Simulation summary

[GGA-PBEsol] monoclinic Ba2BiTaO6: lowest ω_opt(Γ) (< 0 if imaginary) = 61.86 1/cm, direction-averaged optical dielectric constant = 5.680, orientationally averaged refractive index in the long-wavelength limit = 2.383
[HSE06+D3(BJ)] Ag2CS3 (P21/m): formation energy = 0.07 eV/atom
[r²SCAN] aluminum nitride, +1.12% shear strain between [0001] and [11-20]: average nearest-neighbor distance = 1.886 Å, distance from nitrogen to the closest atom in its first coordination shell = 1.886 Å, largest N–ligand distance in the first coordination shell = 1.900 Å
[r²SCAN] TiFeNiAl (F-43m), +3% biaxial strain in the (001) plane: theoretical density = 6.103 g/cm3, average nearest-neighbor distance = 2.559 Å, distance from aluminum to the closest atom in its first coordination shell = 2.559 Å, largest Al–ligand distance in the first coordination shell = 2.559 Å, out-of-plane strain normal to (001) = -2.360 %
[LDA] Ca2LuS3 (P-3m1): volume per atom = 20.2 Å³/atom
[MS2] Hf2W3Pt (R-3m) (remark: doubtful: it includes the strain energy of another functional's geometry): formation energy = -0.27 eV/atom
[GGA-PBEsol] KBa2AsO5 (Immm): formation energy = -2.07 eV/atom
[HSE] NaCa2BiO (P4/mmm): theoretical band-gap energy = 1.33 eV
[vdW-DF3-opt1] CaNi3Al2 (P6/mmm), at 2 GPa: volume per atom = 14.5 Å³/atom
[PET-OMAD-S (machine-learned potential)] Ag3BiSe4 (I-42m): volume per atom = 27.3 Å³/atom
[r²SCAN] Ta3VRh4 (I4/mmm): lowest ω_opt(Γ) (< 0 if imaginary) = 74.87 1/cm
[GGA-PBEsol] K3OBr (Pm-3m): me* = 0.34 m_0
[HSE03] SrMgIn2Zn2 (P-3m1): volume per atom = 24.4 Å³/atom
[TM] Ti2PtPd (Cmmm): formation energy = -0.69 eV/atom
[r2SCAN+SOC] La2CoRh2Ni (C2/m), +0.8% uniaxial strain along [010]: density of states within about 0.2 eV of the Fermi energy = 0.721 states/eV per atom
[LDA] LaCoP (I4_1md), +0.8% biaxial strain in the (001) plane: density of states within about 0.2 eV of the Fermi energy = 1.025 states/eV per atom, strain energy = 1.494 meV per atom, mean biaxial stress (tension positive) = 1.532 GPa
[PET-OMAD-S (machine-learned potential)] Cs2MgPbSe4 (I-42m): volume per atom = 32.4 Å³/atom
[BEEF-vdW] Ta (Im-3m): volume per atom = 18.4 Å³/atom [measured: volume 18.06 Å³/atom (diffraction)]
[r²SCAN] Sr2SbI (R-3m): volume per atom = 40.3 Å³/atom
[r²SCAN] Cr2Ni3AuPd2 (Fmmm): magnetic moment per atom = 0.69 Bohr magnetons per atom
[TASK] L10 AuCu (P4/mmm), -1% uniaxial strain along [110]: density of states within about 0.2 eV of the Fermi energy = 0.270 states/eV per atom, average vF = 10.44 10⁵ m/s
[DSH+SOC] Ga3Al3TeSe2S3 (P31m), +1% biaxial strain in the (0001) plane: theoretical band-gap energy = 2.35 eV
[LDA] Pt3Ni2Au (P4/mmm) (remark: doubtful): formation energy = -0.02 eV/atom
[GGA-PBEsol] GaPOTeSe2 (P1): formation energy = -0.57 eV/atom